Simulation summary

monoclinic Os8NbTa in C2 was studied in a learned potential, at 300 K with vibrations, on a structure that the potential relaxed and DFT didn't, where its volume at 300 K from a machine-learned potential including vibrational effects equals 14.72 Å3/atom.
orthorhombic Al2MnBeO6 in Pnma was studied in a learned potential, at 300 K with vibrations, on a structure that the potential relaxed and DFT didn't, where its volume at 300 K from a machine-learned potential including vibrational effects equals 8.48 Å3/atom.
cubic K2CsAs in Fm-3m was studied in a learned potential, at 300 K with vibrations, on a structure that the potential relaxed and DFT didn't, where its volume at 300 K from a machine-learned potential including vibrational effects equals 35.84 Å3/atom.
orthorhombic beryllium silicon nitride was studied in a learned potential, at 300 K with vibrations, on a structure that the potential relaxed and DFT didn't, where its volume at 300 K from a machine-learned potential including vibrational effects equals 8.37 Å3/atom. In experiments on it, the volume is 8.36 Å³/atom (diffraction).
triclinic Mn8CoNi6O23F in P1 was studied in a learned potential, at 300 K with vibrations, on a structure that the potential relaxed and DFT didn't, where its volume at 300 K from a machine-learned potential including vibrational effects equals 9.37 Å3/atom.
Within a learned potential, at 300 K with vibrations, on a structure that the potential relaxed and DFT didn't, rhombohedral AlMn3NaO8 in R-3m is found to have a volume at 300 K from a machine-learned potential including vibrational effects of 10.51 Å3/atom.
orthorhombic ZnTc2Si3 in Amm2 was studied in a learned potential, at 300 K with vibrations, on a structure that the potential relaxed and DFT didn't, where its volume at 300 K from a machine-learned potential including vibrational effects equals 13.04 Å3/atom.
Within a learned potential, at 300 K with vibrations, on a structure that the potential relaxed and DFT didn't, tetragonal dihafnium silicide in I4/mcm is found to have a volume at 300 K from a machine-learned potential including vibrational effects of 18.70 Å3/atom.
orthorhombic Zr4O in Cmce was studied in a learned potential, at 300 K with vibrations, on a structure that the potential relaxed and DFT didn't, where its volume at 300 K from a machine-learned potential including vibrational effects equals 18.95 Å3/atom.